r2SCAN meta-GGA run on orthorhombic CaCdSe2 in Pnma, #62 finished: average volume per atom = 24.7 A^3/atom
r²SCAN+rVV10 run on NiCu2GeP4 in P1 finished: average volume per atom = 15.6 A^3/atom
r2SCAN meta-GGA run on monoclinic Hf7Si in P2_1/m, #11 finished: average volume per atom = 21.1 A^3/atom
r²SCAN+U run on rhombohedral trinickel tellurate in R3, #146 finished: average volume per atom = 10.4 A^3/atom; vs lab value: volume = 10.34 Å³/atom (diffraction)
r2SCAN meta-GGA run on tetragonal argentic fluoride in P4_12_12, #92 finished: average volume per atom = 14.0 A^3/atom; vs lab value: AgF2 (Pbca): volume = 13.59 Å³/atom (diffraction)
r2SCAN meta-GGA run on monoclinic aluminium orthophosphate in P2_1/c, #14 finished: average volume per atom = 10.4 A^3/atom; vs lab value: AlPO4 (P3121): volume = 12.89 Å³/atom (diffraction)
r²SCAN+U+rVV10 run on triclinic YCoTiI7 in P-1, #2 finished: average volume per atom = 36.3 A^3/atom
r²SCAN+rVV10 run on triclinic PtGa2SiS6 in P-1, #2 finished: average volume per atom = 21.1 A^3/atom
r2SCAN meta-GGA run on orthorhombic dicobalt boride in Cmcm, #63 finished: average volume per atom = 8.9 A^3/atom; vs lab value: Co2B (I4/mcm): volume = 8.85 Å³/atom (diffraction)
r²SCAN+U run on monoclinic Fr2BiCu3F11 in Pm, #6 finished: average volume per atom = 17.1 A^3/atom
r²SCAN+U run on monoclinic Y3TiO6 in Pm, #6 finished: average volume per atom = 12.9 A^3/atom
r2SCAN meta-GGA run on orthorhombic WFeSi in Ama2, #40 finished: average volume per atom = 12.2 A^3/atom